crystal & space group & system & theory & remark & highest optical phonon frequency at Γ [cm^-1] & observed \\
\hline
Fe$_{7}$Pd & R$\bar{3}$m, No. 166 & - & EAM (force field) & without LO-TO splitting & 271 & - \\
Sc$_{2}$AuIn & P4/mmm, No. 123 & at 0.5 GPa & PET-OMat-S (machine-learned potential) & without LO-TO splitting & 219 & - \\
MgHfN$_{2}$ & I4$_{1}$/amd, No. 141 & - & DFT (r2SCAN) & without LO-TO splitting & 576 & - \\
LaSi2NbO8 & I-4m2 & - & DFT-PBEsol & without LO-TO splitting & 1031 & - \\
LaAu$_{2}$Sn$_{2}$ & I4/mmm, No. 139 & on the lattice of LaAu2Ge2 & HSEsol & without LO-TO splitting & 287 & - \\
CaPb2SnTe4 & P2/m & +1.2% uniaxial strain along [001] & DFT (r2SCAN) & without LO-TO splitting & 167 & - \\
MgZnSeS & P1, No. 1 & -1.2% biaxial strain in the (001) plane & DFT-PBEsol & without LO-TO splitting & 353 & - \\
Zr$_{3}$GeO$_{8}$ & I$\bar{4}$2m, No. 121 & -1% biaxial strain in the (110) plane & DFT-PBEsol & without LO-TO splitting & 744 & - \\
ordered In$_{0.5}$Ga$_{0.5}$Sb & P3m1, No. 156 & - & hybrid DFT (HSE06) & without LO-TO splitting & 210 & - \\
HgPbS & Pmn21 & - & DFT (r2SCAN) & without LO-TO splitting & 222 & - \\
ordered AlAs$_{0.8}$Sb$_{0.2}$ & I$\bar{4}$, No. 82 & - & DFT-PBEsol & without LO-TO splitting & 347 & - \\
CN & Pnnm, No. 58 & +0.5% uniaxial strain along [010] & optB88-vdW & without LO-TO splitting & 1302 & unstrained CN (Pbca): highest zone-centre phonon = 2340 cm⁻¹ (20 K, Raman spectroscopy) \\